Calculated properties

According to PET-OMAD-S (machine-learned potential), ordered PbGe0.5Si3.5 (Imm2, no. 44) has a mean atomic volume of 24 Å3/atom.

According to DFT-r2SCAN, ScAg5 (P4/mmm, no. 123) has a mean atomic volume of 18 Å3/atom.

At the HISS level, Y2ZnAl6 (C2/m) shows a mean atomic volume of 19 Å3/atom.

According to DFT-r2SCAN, Pb4SnSe2Te3 (R3m, no. 160) (-3% isotropic strain within the (0001) plane) has a mean atomic volume of 31 Å3/atom.

At the optPBE-vdW level, PtAu2Zn3 (P4/mmm, no. 123) shows a mean atomic volume of 16 Å3/atom.

According to DFT-PBEsol, TaV2MoO6 (R3, no. 146) (remark: doubtful: it relaxed to a cell whose proportions differ from the given one's by over 8%) has a mean atomic volume of 10 Å3/atom.

At the SCAN+rVV10 level, Rb2SeCl4IBr (I4mm, no. 107) (+1.2% isotropic strain within the (110) plane) shows a mean atomic volume of 31 Å3/atom.

Experimentally, Rb2TeO3 (C2/m) has a volume of 22.73 Å³/atom (diffraction). According to HISS, Rb2TeO3 (P321, no. 150) has a mean atomic volume of 23 Å3/atom.